Calculated properties

Crystal & Symmetry & System & Method & Remark & Computed band gap [eV] & expt. \\
\hline
Zn$_3$Al$_2$O$_6$ & R3m, no. 160 & - & RS-DDH & - & 4.46 & - \\
Mg$_3$BN$_3$ & P4/mmm, no. 123 & input space group Pmmm, No. 47 & DFT-HSE06 & - & 1.19 & - \\
CdGa$_2$GeAs$_4$ & I$\bar{4}$2m, no. 121 & - & DFT-HSE06 & - & 0.79 & - \\
Sr$_2$AgAl & P4/mmm, no. 123 & - & DFT (LDA) & - & 0.00 & - \\
RuNi2Cu & P-6m2 & -1.5% uniaxial strain along [1-100] & OFR2 & - & 0.00 & - \\
ZrTiMnPd & P4mm, no. 99 & - & DFT-PBEsol & doubtful: it relaxed to a cell whose proportions differ from the given one's by over 8% & 0.00 & - \\
Ba$_2$Ca$_2$P$_2$O & I4/mmm, no. 139 & - & DFT (LDA) & - & 0.39 & - \\
PbGeP$_2$ & I$\bar{4}$2d, no. 122 & constrained to the CdGeP$_2$ lattice & DFT-HSE06 & - & 0.00 & - \\
In2BiSbS6 & Pmn21 & +0.75% biaxial strain in the (100) plane & RS-DDH & - & 2.36 & - \\
1T-PdSe$_2$ & P$\bar{3}$m1, no. 164 & under 5 GPa & DFT-HSE06 & - & 0.00 & PdSe2 (distorted pyrite-type orthorhombic, Pbca) at ambient pressure: band gap = 0.4 eV \\
ordered Cd$_{0.5}$Hg$_{0.5}$S & R3m, no. 160 & under 1.5 GPa & HISS & - & 1.50 & - \\
KNaTiF6 & P312 & +1% biaxial strain in the (10-10) plane & evGW0@r²SCAN & - & 11.09 & - \\
FrYSe2 & R-3m & +0.8% uniaxial strain along [11-20] & DFT-HSE06 & - & 2.67 & - \\
SnGe2C & R3m & at 4 GPa & DFT-HSE06 & - & 0.00 & - \\
BaGaSi & P$\bar{6}$m2, no. 187 & - & DFT-HSE06 & - & 0.00 & - \\
ZrRhNiIn & F-43m & - & DFT (LDA) & - & 0.00 & - \\
Sc2SSeTe & P21/m & - & HSE06+D3(BJ) & - & 1.22 & - \\
ScGaAl$_2$N$_4$ & P3m1, no. 156 & - & SCAN & - & 3.25 & - \\
CsRb$_2$MnO$_4$ & I$\bar{4}$, no. 82 & constrained to the CsRb$_2$ReO$_4$ lattice & DFT-r2SCAN & - & 1.93 & - \\
CsKAg2Te2 & P-3m1 & - & DFT-HSE06 & - & 1.34 & - \\
In4GaAs5 & I-4 & - & DFT-HSE06 & - & 0.53 & In0.8Ga0.2As (alloy, zinc blende, F-43m): band gap = 0.52 eV (film, 300 K, photoluminescence) \\
GaBrI$_2$ & C2/m, no. 12 & - & HSE06+D3 & - & 3.69 & - \\
Ru$_2$RhAl$_3$ & Cmmm, no. 65 & constrained to the Ru$_2$NiAl$_3$ lattice & OFR2 & - & 0.00 & - \\
CaLaCdCu & F-43m & - & DFT-HSE06 & - & 0.00 & - \\
D022 VAl$_3$ & - & +4.5% shear, axes [100] and [001] & TM & - & 0.00 & - \\
BaMgPF & P4/nmm, no. 129 & - & TASK & - & 2.87 & - \\
In$_3$AlN$_2$Sb$_2$ & Pm, no. 6 & - & HSE12s & - & 0.00 & - \\
alpha-N & Pa$\bar{3}$, no. 205 & under 3 GPa & rVV10 & - & 6.41 & N2 (Pa-3): optical gap = 8.5 eV (film, 6 K, VUV absorption) \\
SnAs$_2$Se$_4$ & R$\bar{3}$m, no. 166 & - & DFT-HSE06 & - & 0.59 & - \\
Ti$_2$Cu$_5$Pd & I4/mmm, no. 139 & - & DFT-PBEsol & - & 0.00 & - \\
RuIr5 & Cmmm & +3% biaxial strain in the (001) plane & DFT-PBEsol & - & 0.00 & - \\
TiAg & P$\bar{3}$m1, no. 164 & superlattice with 4/4 periodicity & DFT (LDA) & - & 0.00 & - \\